First-principles data

With r²SCAN, we obtain for La₂Cu in I4/mcm a computed band gap of 0.00 eV.

Calculations on Ga8SbP7 in F-43m with GGA-PBEsol (remark: doubtful) yield a mean lattice thermal conductivity at 300 K of 31.83 W/(m K) and a mean lattice thermal conductivity at 300 K with a single isotope of each element of 33.22 W/(m K).

Calculations on TiCu2Al in Fm-3m (+3% uniaxial strain along [110], other dimensions held) with HSE06 yield a computed band gap of 0.00 eV.

With GGA-PBEsol, we obtain for Rb₂H₂Te in C2/c an electron effective mass of 0.89 m_e.

With r²SCAN, we obtain for eta-AuSn₄ in Ccce (+1.6% uniaxial strain along [001]) a lattice constant a of 6.480 Å, a lattice constant b of 11.94 Å, a lattice constant c of 6.637 Å, a density of 8.691 g/cm³, a mean distance to the nearest neighbour of 2.894 Å and a shortest distance from Au to its first shell of neighbours of 2.894 Å. Measurements on AuSn4 (Ccce) find a = 6.547, b = 11.757, c = 6.496 Å (X-ray diffraction, on the paper's own axes). Measurements on unstrained AuSn4 (η, PtSn4 type, Aea2) find a density of 9.2 g/cm³.

Calculations on CdBe₅S₅Se in P3m1 with optB86b-vdW yield an electron effective mass of 0.72 m_e.

Calculations on Cd3Zn2Se2Te3 in Imm2 with HSE06 yield a lattice constant a of 4.382 Å, a lattice constant b of 4.400 Å, a lattice constant c of 31.20 Å, a density of 5.570 g/cm³, a mean distance to the nearest neighbour of 2.670 Å and a shortest distance from Te to its first shell of neighbours of 2.660 Å.

With r²SCAN, we obtain for KY2BiO6 in R3 (at 8 GPa) a lowest optical phonon at the zone centre (negative if imaginary) of 113.2 cm⁻¹, a mean electronic relative permittivity of 3.962, a long-wavelength refractive index (mean over directions) of 1.990 and a birefringence (extraordinary less ordinary index) of -0.066.

With GGA-PBEsol, we obtain for ScNiSi in P-62m a bulk modulus of 146 GPa.

With GGA-PBEsol, we obtain for Li₂AgSbS₄ in I-42m (remark: without LO-TO splitting) a highest zone-center phonon of 391 cm-1.

With GGA-PBEsol, we obtain for KSr₂Ca₃ in P4/mmm a lowest optical phonon at the zone centre (negative if imaginary) of 39.85 cm⁻¹, a resistivity from phonons at 300 K (in the basal plane) of 17.91 μΩ cm, a resistivity from phonons at 300 K (along c) of 27.24 μΩ cm, an electron-phonon coupling constant λ of 0.122 and an electrons' mean free path at 300 K of 14.87 nm.

Calculations on Ca2Cu3Ga in Cm with PET-OMat-S (machine-learned potential) yield a bulk modulus of 57 GPa.

Calculations on As₂Se₃ in C2/m (+3% uniaxial strain along [100]) with r2SCAN+D3(BJ) (remark: without LO-TO splitting) yield a highest zone-center phonon of 252 cm-1.

With HSE06, we obtain for Ti6TaSiC4 in P-6m2 a volume of 12.3 Å³/atom.

With GFN1-xTB (tight binding), we obtain for In₂Al₅P₃As₄ in R3m (-1.5% uniaxial strain along [0001]) a volume of 22.6 Å³/atom.

Calculations on CaZn₇O₈ in P3m1 (+0.75% biaxial strain in the (10-10) plane) with AM05 yield a computed smallest direct gap of 1.100 eV.